Q: What does GGA-PBEsol give for Ni2LuB2C (I4/mmm, tetragonal)?
A: The density of states within about 0.2 eV of the Fermi level is 0.493 states/eV per atom.

Task: estimate the rVV10 result for a thin (001)-oriented layer of PdGe (about 10 Å thick, with Al for the outermost Ge) (remark: doubtful).
Answer: density of states within about 0.2 eV of the Fermi level 0.287 states/eV per atom

Q: What does PBE+D3(BJ) give for Ag2IBr (P4/nmm, tetragonal) (remark: doubtful: it includes the strain energy of another functional's geometry)?
A: The formation energy is -0.46 eV/atom.

Q: What does HSEsol give for AlGaSbAs(11-20) (R3m, rhombohedral) (6.3 Å film)?
A: The electron affinity is 4.73 eV.

Q: What does GGA-PBEsol give for the (11-20) surface of B2NP (R3m) (7.2 Å film) (remark: doubtful: it includes the strain energy of another functional's geometry)?
A: The surface energy is 0.74 J/m2.

Task: estimate the HSE result for Mo2S2SeTe (P3m1, trigonal).
Answer: calculated gap between filled and empty levels 0.019 eV

Q: What does r²SCAN give for NbTaZrN3 (Cm, monoclinic) (remark: doubtful: it includes the strain energy of another functional's geometry)?
A: The formation energy is -1.45 eV/atom.

Task: estimate the GGA-PBE result for TaHfSi2 (R-3m, rhombohedral).
Answer: density of states within about 0.2 eV of the Fermi level 0.519 states/eV per atom and mean Fermi velocity 4.874 10⁵ m/s

Task: estimate the GGA-PBE result for a thin (001)-oriented layer of Al4Cu (about 12 Å thick ({311} on the underlying cubic axes)).
Answer: calculated band gap 0.00 eV

Q: What does GGA-PBEsol give for HfTiCN (R-3m, rhombohedral)?
A: The lattice constant a is 3.129 Å and the lattice constant c is 30.44 Å.

Task: estimate the r²SCAN result for Al2CO(11-20) (P-6m2, hexagonal) (6.9 Å film).
Answer: ionization energy 5.37 eV

Q: What does PBE0@PBE give for zincblende AlAs(110) (F-43m, cubic) (10.1 Å film)?
A: The calculated band gap is 2.05 eV.
In experiments on bulk AlAs (zincblende, F-43m), the band gap is 2.13 eV (300 K).

Task: estimate the GGA-PBEsol result for PbCoNb(110) (F-43m, cubic) (10.6 Å film).
Answer: electron affinity 4.30 eV

Task: estimate the r²SCAN result for MoNbN2(11-20) (P-6m2, hexagonal) (4.3 Å film).
Answer: surface energy 2.57 J/m2

Task: estimate the GGA-PBE result for SnNi3(100) (Pmmn, orthorhombic) (8.5 Å film).
Answer: calculated band gap 0.00 eV
As measured, bulk SnNi3 (P63/mmc) has a band gap of 0 eV (metallic, no gap).

Q: What does LDA give for As substituting for P (site 1 of 2) in In3P2Sb (P3m1) (1 in 8) (remark: doubtful)?
A: The substitution energy is -0.05 eV.

Task: estimate the PET-OMat-S (machine-learned potential) result for Nb4CN2 (I-4m2).
Answer: lowest optical phonon at the zone centre (negative if imaginary) 147.8 cm⁻¹

Q: What does MACE-MPA-0 (machine-learned potential) give for In2Ni4Zr2CdAl (Amm2, orthorhombic)?
A: The bulk modulus is 105 GPa.

Q: What does GGA-PBEsol give for ZrTiNO (R3m)?
A: The density of states within about 0.4 eV of the Fermi level is 0.411 states/eV per atom.

Task: estimate the GGA-PBE result for MoW2Si6(100) (C2/m, monoclinic) (5.9 Å film).
Answer: density of states within about 0.2 eV of the Fermi level 0.466 states/eV per atom

Task: estimate the r²SCAN result for a neutral v_Sn center in SnGe (Fmmm, orthorhombic) (under +3% of biaxial strain in the (001) plane, 36-atom cell).
Answer: density of states within about 0.4 eV of the Fermi level 0.439 states/eV per atom

Task: estimate the SevenNet-l3i5 (machine-learned potential) result for a neutral v_O center (site 3 of 3) in Nb2SrBaO6 (P4/mmm, tetragonal) (30-atom cell, from the pure elements).
Answer: formation energy 6.01 eV

Task: estimate the GGA-PBEsol result for wolframite-type ScTaO4 (P2/c).
Answer: volume 11.5 Å³/atom

Q: What does MACE-MPA-0 (machine-learned potential) give for a neutral H_i center in Ga3InTe2S2 (P3m1, trigonal) (32-atom cell, from the pure elements) (remark: doubtful: it includes the strain energy of another functional's geometry)?
A: The formation energy is 0.79 eV.

Task: estimate the GGA-PBE result for a Fe_Co center in PtCoSi4 (R-3m, rhombohedral) (1 in 4).
Answer: density of states within about 0.4 eV of the Fermi level 0.262 states/eV per atom

Q: What does PBE+D3(BJ) give for a free-standing 2D crystal of MoSSe (P-3m1, trigonal) (1 layer)?
A: The cleavage energy is 0.54 J/m2.

Task: estimate the PBE+D3(BJ) result for a free-standing 2D crystal of ZnCdCl4 (C2/m, monoclinic) (1 layer).
Answer: cleavage energy 0.20 J/m2

Q: What does PET-MAD-S 1.6 (machine-learned potential) give for AgSn2 (I4/mmm)?
A: The formation energy is 0.14 eV/atom.

Task: estimate the GGA-PBE result for AuScGe(110) (F-43m, cubic) (4.4 Å film).
Answer: calculated smallest direct gap 0.393 eV

Task: estimate the r²SCAN result for a neutral v_As center in In2AsP (P-4m2, tetragonal) (32-atom cell) (remark: doubtful: the moment doesn't fit the electron count, so bands are partly filled on this k-mesh).
Answer: net spin moment of the cell 0.862 μB and largest spin moment on one atom 0.030 μB

Q: What does r²SCAN give for a sheet of PbBi2Te4?
A: The mean electron effective mass is 0.11 m_e.

Q: What does HSE give for a Ge_Sb center (site 5 of 5) in BiSb5Te6 (P3m1, trigonal) (6.67% Ge) (remark: doubtful)?
A: The net spin moment of the cell is 0.500 μB and the largest spin moment on one atom is 0.065 μB.